Computed values

Q: What does PET-MAD-S 1.6 (machine-learned potential) give for orthorhombic WNb (Cmmm)?
A: The volume is 16.9 Å³ per atom.

Q: What does DFT (PBEsol) give for orthorhombic CsCuO2 (Cmcm) (under biaxial strain of -1.5% in the (001) plane) (remark: doubtful)?
A: The static ε_r is 7.0.

Task: estimate the r2SCAN meta-GGA result for Na3VO4 (Pmn21).
Answer: total magnetic moment per atom 0.00 μB per atom

Task: estimate the DFT (PBE) result for tetragonal Sr2TiHfO6 (P4/mmm) (under an applied pressure of 4.5 GPa).
Answer: relative volume change -2.570 %

Task: estimate the Buckingham (force field) result for brookite TiO2 (Pbca) (strained +1.8% in shear between [010] and [001]).
Answer: ΔE vs. the undeformed cell 1.691 meV/atom and shear stress σ_s 2.843 GPa

Task: estimate the SevenNet-0 (machine-learned potential) result for monoclinic Sn2GeSi3N8 (Pm) (uniaxial [001] strain of -1.2%).
Answer: volume 12.7 Å³ per atom

Q: What does r2SCAN meta-GGA give for zinc-blende TiC (F-43m)?
A: The cell length a is 4.723 angstrom, the mass per unit volume is 3.776 g/cm³ and the ⟨d_NN⟩ is 2.045 angstrom.
Experiment gives TiC (Fm-3m) a density of 4.99 g/cm³.

Task: estimate the vdW-DF-C09 result for tetragonal ordered Ga0.125Al0.875N (P4/mmm) (remark: doubtful: it includes the strain energy of another functional's geometry).
Answer: formation enthalpy -1.50 eV atom⁻¹

Task: estimate the DFT (PBE) result for tetragonal ordered InP0.8As0.2 (I-4).
Answer: formation enthalpy -0.26 eV atom⁻¹

Q: What does DFT-LDA give for hexagonal B6N5P (P-6m2) (under an applied pressure of 8 GPa) (remark: doubtful: the gap is so narrow that the bands may be crossed or inverted)?
A: The calculated electronic band gap is 0.07 eV.

Task: estimate the DFT-LDA result for MoReSe3Te (P3m1) (at 1.5 GPa).
Answer: electronic density of states near the Fermi level (within about 0.2 eV) 0.597 states/eV per atom, spin polarization near the Fermi level 3.98 % and highest spin magnetic moment among all atomic sites 0.176 μB

Q: What does DFT (PBE) give for cubic Sc3TiN4 (Pm-3m) (under biaxial strain of +0.75% in the (110) plane)?
A: The mass per unit volume is 4.469 g/cm³, the ⟨d_NN⟩ is 2.226 angstrom, the distance from scandium to the closest atom in its first coordination shell is 2.226 angstrom, the maximum distance from Sc to its first-shell neighbors is 2.238 angstrom and the (110) out-of-plane strain is -0.346 %.

Task: estimate the MACE-MPA-0 (machine-learned potential) result for hexagonal MoAg (P-6m2).
Answer: volume 16.5 Å³ per atom

Task: estimate the PET-OMat-S (machine-learned potential) result for PdSn4 (Ccce) (-0.75% biaxial strain in the (100) plane).
Answer: ΔE vs. the undeformed cell 0.892 meV/atom and ⟨σ_∥⟩ (tension positive) -0.716 GPa

Task: estimate the DFT (PBEsol) result for trigonal CrVAsP (P3m1) (under an applied pressure of 1.5 GPa).
Answer: electronic density of states near the Fermi level (within about 0.2 eV) 0.537 states/eV per atom and average Fermi velocity 2.873 10⁵ m/s

Q: What does DFT (PBE) give for rhombohedral Fe4CuNi2 (R-3m)?
A: The formation enthalpy is 0.10 eV atom⁻¹.

Task: estimate the DFT (PBE) result for GeSiO4 (Cc) (remark: doubtful).
Answer: unit cell dimension b 10.45 angstrom and ⟨d_NN⟩ 1.671 angstrom

Task: estimate the PET-MAD-S 1.6 (machine-learned potential) result for orthorhombic CsCdClI2 (Pmmm) (under biaxial strain of -0.5% in the (010) plane).
Answer: volume 37.1 Å³ per atom

Q: What does DFT (PBEsol) give for hexagonal CuCd4As3 (P-6m2)?
A: The volume is 21.1 Å³ per atom.

Q: What does optB86b-vdW give for Pb (Im-3m)?
A: The electronic density of states near the Fermi level (within about 0.2 eV) is 0.584 states/eV per atom, the average Fermi velocity is 13.24 10⁵ m/s, the Drude ħω_p (rms average over x, y and z) is 9.550 eV and the direction-averaged resistivity scaling figure of merit (ρ_0λ) is 7.597 10⁻¹⁶ Ω m².
In experiments on Pb (Fm-3m), the plasma energy is 7.36 eV (from a Drude fit to permittivity).

Task: estimate the r2SCAN meta-GGA result for tetragonal ordered CdSe0.25Te0.75 (P-4m2).
Answer: volume 33.6 Å³ per atom

Q: What does PBE0@PBE give for tetragonal K4SrSe2F2 (P4/mmm) (uniaxial [001] strain of -1.2%)?
A: The calculated minimum vertical band gap is 2.917 eV.

Task: estimate the DFT (PBE) result for pyrochlore KOs2O6.
Answer: calculated electronic band gap 0.00 eV
In the lab, it shows a band gap of 0 eV (a metal, no gap).

Q: What does r2SCANh give for hexagonal RbLiS (P6_3/mmc) (keeping the KLiS lattice)?
A: The calculated minimum vertical band gap is 4.277 eV.

Q: What does DFT (PBE) give for ZnO (F-43m)?
A: The cell length a is 4.613 angstrom, the mass per unit volume is 5.508 g/cm³, the ⟨d_NN⟩ is 1.997 angstrom, the distance from oxygen to the closest atom in its first coordination shell is 1.997 angstrom and the maximum distance from O to its first-shell neighbors is 1.997 angstrom.
When it is measured, a = 4.463 Å (zinc blende). When ZnO (phase not stated) is measured, the density is 5.68 g/cm³ (single crystal, hexagonal, class 6mm).

Q: What does LDA (VWN) give for NiSbTe4 (P2/m) (-1.6% biaxial strain in the (010) plane)?
A: The electronic density of states near the Fermi level (within about 0.2 eV) is 0.596 states/eV per atom.

Q: What does PET-OMat-S (machine-learned potential) give for Ba3SrBi2 (Immm) (+0.75% biaxial strain in the (010) plane)?
A: The ΔE vs. the undeformed cell is 0.704 meV/atom and the ⟨σ_∥⟩ (tension positive) is 0.326 GPa.

Task: estimate the DFT (PBE) result for orthorhombic KNbO3 (Amm2) (Pm before optimization).
Answer: calculated electronic band gap 2.00 eV

Q: What does PET-MAD-S 1.6+D3(BJ) (machine-learned potential) give for monoclinic W3MoS4Se4 (Pm) (uniaxial [010] strain of -1.5%)?
A: The volume is 19.2 Å³ per atom.

Task: estimate the PET-OMat-S (machine-learned potential) result for tetragonal WNi (P4/mmm).
Answer: K_0 242 GPa

Task: estimate the r2SCAN meta-GGA result for a free-standing 2D crystal of MoSSe (remark: doubtful).
Answer: ionisation energy 6.22 eV

Q: What does SevenNet-l3i5 (machine-learned potential) give for SnSi5C6 (P3m1) (+1.5% uniaxial strain along [11-20])?
A: The ΔE vs. the undeformed cell is 2.415 meV/atom and the σ_uniaxial (tensile > 0) is 4.535 GPa.